[PBEsol] NaAlSi (No. 129): formation energy = -0.09 eV/atom
[PBEsol] Ta2WIr (Fm-3m): resistivity times mean free path, ρλ (mean over directions) = 9.161 10⁻¹⁶ Ω m², Poisson's ratio (Hill average) = 0.318, longitudinal speed of sound in a polycrystal = 4.784 km/s, transverse speed of sound in a polycrystal = 2.470 km/s, elastic Debye temperature = 325.8 K
[r2SCAN] Cu3Au-type CrPt₃, +0.75% biaxial strain in the (110) plane: density of states within about 0.2 eV of the Fermi level = 1.263 states/eV per atom, mean Fermi velocity = 3.082 10⁵ m/s, spin polarisation near the Fermi level = 50.14 %, largest spin moment on one atom = 3.202 μB, energy relative to the unstrained cell = 1.958 meV/atom, mean in-plane stress, positive in tension = 2.833 GPa [experiment: unstrained CrPt3 (Pm-3m): ordered moment 2.22 μB (for Cr, 300 K, ordered alloy)]
[PBEsol] Rb₂TlRhF₆ (No. 225): lowest optical phonon at the zone centre (negative if imaginary) = -70.76 cm⁻¹
[DD-RSH-CAM] AcCuOTe (P4/nmm), -1% biaxial strain in the (001) plane: calculated band gap = 2.69 eV
[HSE06] CoNiAg (I4mm) (remark: doubtful: the cell isn't fully relaxed): density of states within about 0.2 eV of the Fermi level = 0.307 states/eV per atom, spin polarisation near the Fermi level = -22.48 %, largest spin moment on one atom = 2.046 μB
[PBEsol] SiGeO4 (P1), at 2 GPa: calculated band gap = 4.32 eV
[MACE-MPA-0 (machine-learned potential)] Hf2CoPtGe2 (P3m1): lowest optical phonon at the zone centre (negative if imaginary) = 84.63 cm⁻¹
[r2SCAN] ZnInGaSe₂STe (No. 1): static dielectric constant = 10.2
[LDA] HfTaNbCu (No. 216): volume = 16.4 Å³/atom
[PET-MAD-S 1.6 (machine-learned potential)] Ta₂VMo₂ (No. 166): lowest optical phonon at the zone centre (negative if imaginary) = 124.0 cm⁻¹
[HSE06] AlVO4 (F-43m), at 1.5 GPa: lattice constant a = 7.894 Å, density = 1.916 g/cm³, mean distance to the nearest neighbour = 1.692 Å, shortest distance from O to its first shell of neighbours = 1.683 Å, longest distance from O to its first shell of neighbours = 1.735 Å, change in volume = -1.343 %
[HISS] ordered Hf₀.₅Ti₀.₅Se₂ (No. 12), on the lattice of HfSnSe4: calculated smallest direct gap = 1.149 eV
[HSEsol] ScVO₄ (No. 13), at 3 GPa: calculated band gap = 3.33 eV [experiment: ScVO4 (I41/amd) at ambient pressure: optical gap 3.49 eV (77 K, lowest band of the luminescence excitation spectrum)]
[LDA] MgTe (No. 166), +1% biaxial strain in the (0001) plane: calculated band gap = 1.86 eV [experiment: unstrained MgTe (zincblende, F-43m): band gap 3.4 eV (direct, low temperature)]
[PBEsol] YTaSbO (P4/nmm): density = 8.883 g/cm³, mean distance to the nearest neighbour = 2.533 Å, lattice constant a = 3.962 Å, lattice constant c = 9.709 Å, mean distance from the Y site to its 4 nearest neighbours = 2.247 Å